compound & space group & case & experimental value & method & E$_{form}$ [eV atom⁻¹] \\
\hline
TlYTeSe & R$\bar{3}$m & - & - & r²SCAN+rVV10 & -1.4 \\
V$_{6}$WO$_{14}$ & P4$_{2}$/mnm & - & - & r²SCAN & -2.6 \\
CoPtP & P4/nmm & - & - & r²SCAN & -0.4 \\
Mg$_{2}$Cu & P6$_{2}$22 & - & Mg2Cu (Fddd): formation enthalpy = -29 kJ/mol (by calorimetry) & r²SCAN & -0.1 \\
NbNi$_{2}$Cu & I4/mmm & - & - & r²SCAN & -0.1 \\
Zn3Ge7P6 & P-42m & - & - & r²SCAN & -0.2 \\
Hf$_{5}$Re$_{3}$Hg$_{3}$ & I4mm & - & - & r²SCAN & -0.3 \\
W$_{9}$TlAs$_{2}$ & P4/mmm & - & - & r²SCAN & 0.0 \\
CsCl-type TaMo & - & - & - & r²SCAN & -0.2 \\
NiPt6Ga2 & C2/m & - & - & r²SCAN & -0.4 \\
half-Heusler LiAlGe & - & - & - & r²SCAN & -0.4 \\
PbTi$_{3}$O$_{7}$ & C2/c & - & - & r²SCAN & -2.9 \\
Ni4GeSi7 & P-43m & - & - & GGA-PBEsol & -0.4 \\
Mg$_{4}$TeSe$_{3}$ & P$\bar{3}$m1 & - & - & r²SCAN+rVV10 & -1.3 \\
Ag$_{4}$ScSn$_{3}$Te$_{8}$ & R$\bar{3}$m & - & - & r²SCAN & -0.4 \\
Sc2Zr2RhIn & P4/mmm & - & - & r²SCAN & -0.5 \\
SrBi$_{2}$O$_{4}$ & I4/mmm & - & - & r²SCANh & -1.8 \\
AlAsS$_{3}$ & C2/m & - & - & r²SCAN+rVV10 & -0.7 \\
Co4Ni16OsPt19 & I4 & - & - & r²SCAN & -0.1 \\
Ag$_{3}$PaO$_{4}$ & C2/m & - & - & r²SCAN & -1.7 \\
Co2GaAl & Fm-3m & - & - & r²SCAN & -0.4 \\
Hf$_{5}$TiN$_{8}$ & I$\bar{4}$ & spin-restricted & - & r²SCANh & -1.7 \\
NiRhBi$_{4}$ & Cm & - & - & r²SCAN+rVV10 & -0.1 \\
Li$_{2}$SiB$_{3}$ & R$\bar{3}$m & - & - & r²SCAN & -0.2 \\
orthorhombic Al$_{2}$Mo$_{3}$O$_{12}$ & - & - & - & r²SCAN & -2.5 \\
NaLi5Nb2Si8O24 & P1 & - & - & r²SCAN & -2.9 \\
Cr$_{9}$Si$_{2}$O$_{15}$(CH$_{3}$)$_{2}$(BO$_{3}$) & P$\bar{1}$ & - & - & r²SCAN+U+rVV10 & -2.0 \\
NbPo$_{2}$ & P6$_{3}$/mmc & spin-restricted & - & r²SCAN+rVV10 & -0.2 \\
Na$_{6}$SrCaBi$_{2}$O$_{10}$ & C2 & - & - & r²SCAN+rVV10 & -1.9 \\
CsKNaBP$_{2}$ & P4/nmm & - & - & r²SCAN & -0.5 \\
Mn$_{4}$SiB$_{4}$ & Immm & - & - & r²SCAN & -0.4 \\
Ba3CaH2S3 & P4/mmm & - & - & r²SCAN & -1.8 \\